r²SCAN gives Cd1 O4 Si1 Zn1 (I2_12_12_1) a calculated widest gap near the Fermi level of 2.678 eV and a calculated gap between filled and empty levels of 2.678 eV.

GGA-PBEsol gives the (101) facet of rubidium indium telluride (RbInTe2) (I4/mcm) (slab thickness = 11.3 Å) a surface energy of 0.33 J/m2.

PBE+D3(BJ) predicts that Ga2 In2 S1 Se3 (Cm) has a formation energy of -0.55 eV/atom.

HSE06@PBE gives a 2D form of Bi1 I2 Sb1 Se2 (Pmc2_1) (1 layer thick) a calculated smallest direct gap of 2.215 eV.

GGA-PBE gives a neutral Al antisite on the Cu site (AlCu) (next to 8 Cu) in β1-Cu3Al (Fm-3m) (in the aluminum-rich limit, using a cell of 32 atoms) a formation energy of -0.50 eV.

GGA-PBE predicts that the (0001) facet of gray antimony (Sb) (slab thickness = 14.7 Å) has a surface energy of 0.16 J/m2.

LAK predicts that the (010) surface of marcasite-type OsP2 (Pnnm) (8.8 Å film) has an ionization energy of 5.50 eV.

GGA-PBEsol predicts that a 2D form of titanium rhenium sulfide (TiReS4) (-0.75% in-plane biaxial strain) has a work function of 5.79 eV.

MACE-MPA-0 (machine-learned potential) predicts that C1 N1 Nb2 (11-20) (R-3m) (slab thickness = 7.8 Å) has a surface energy of 2.13 J/m2.

GGA-PBEsol predicts that a neutral Ge antisite on the Si site (GeSi) (site 2 of 3) in Ge1 Si7 (R3) (simulation box of 32 atoms) has a mean outward shift of the defect site's first shell of neighbours of 0.051 Å and a largest shift of a host atom of 0.072 Å.

r²SCAN gives LiGaO2 (P41212) a mean electron effective mass of 0.41 m_e.

GGA-PBE gives Ge3 Pb1 Si2 Sn6 (C2) a formation energy of 0.11 eV/atom.

rSCAN gives hafnium chromium nitride (Hf2CrN3) (Fmmm) a density of states within about 0.4 eV of the Fermi level of 0.263 states/eV per atom, a spin polarisation near the Fermi level of 14.84 % and a largest spin moment on one atom of 3.141 μB.

PBE+D2 gives Zr replacing Nb (Zr_Nb) in niobium vanadium molybdenum oxide (NbV2MoO6) (R3) (sublattice concentration 1/4) (remark: doubtful) a net spin moment of the cell of 11 μB and a largest spin moment on one atom of 1.378 μB.

MACE-MPA-0 (machine-learned potential) gives Fe replacing Ga (FeGa) in a sheet of gallium selenide (GaSe) (sublattice concentration 1/18) a substitution energy of 1.86 eV.

GGA-PBEsol predicts that the (100) facet of vanadium ruthenium cobalt silicide (V3RuCo2Si3) (Imm2) (slab thickness = 3.9 Å) has a density of states within about 0.2 eV of the Fermi level of 1.127 states/eV per atom.

r²SCAN gives S replacing C (SC) (site 1 of 2) in C3 Hf5 N2 (C2/m) (sublattice concentration 1/9) a density of states within about 0.4 eV of the Fermi level of 0.214 states/eV per atom.

PBEsol+U gives Sr4MoRuO8 (Cmmm) (remark: doubtful: it includes the strain energy of another functional's geometry) an energy of mixing from Sr2RuO4 and Sr2MoO4 in the I4/mmm structure of -71.58 meV/atom.

GGA-PBEsol predicts that β-K2SO4-type Ba2SiO4 has a lattice constant a of 7.458 Å, a lattice constant b of 5.751 Å and a lattice constant c of 10.20 Å. As measured, Ba2SiO4 (Pnma) has a = 7.507, b = 5.811, c = 10.22 Å (powder XRD, on the paper's own axes).

LDA gives γ-Ni (001) (slab thickness = 5.2 Å) a net magnetic moment of 0.73 μB/atom.

GGA-PBE predicts that zinc-blende InP (F-43m) has a longitudinal speed of sound in a polycrystal of 4.712 km/s, a transverse speed of sound in a polycrystal of 2.620 km/s and an elastic Debye temperature of 291.6 K. In experiments on InP (F-43m), the longitudinal speed of sound is 5.13 km/s, the transverse speed of sound is 3.1 km/s and the Debye temperature is 420 K (zincblende, 273 K, calorimetric).

r²SCAN predicts that C2 Hf2 N1 Zr1 (C2) has a density of states within about 0.4 eV of the Fermi level of 0.182 states/eV per atom and an energy of mixing from ZrHf2N3 and ZrHf2C3 in the Immm structure of -70.92 meV/atom.

GGA-PBEsol predicts that the neutral N vacancy (VN) in C1 N2 Nb6 (P-3m1) (pure-element reservoirs, 36-atom supercell) has a formation energy of 3.68 eV.

GGA-PBEsol gives N-phase NaNbO3 a calculated band gap of 2.67 eV. Measurements on NaNbO3 (perovskite, Pbcm) find a band gap of 3.3 eV.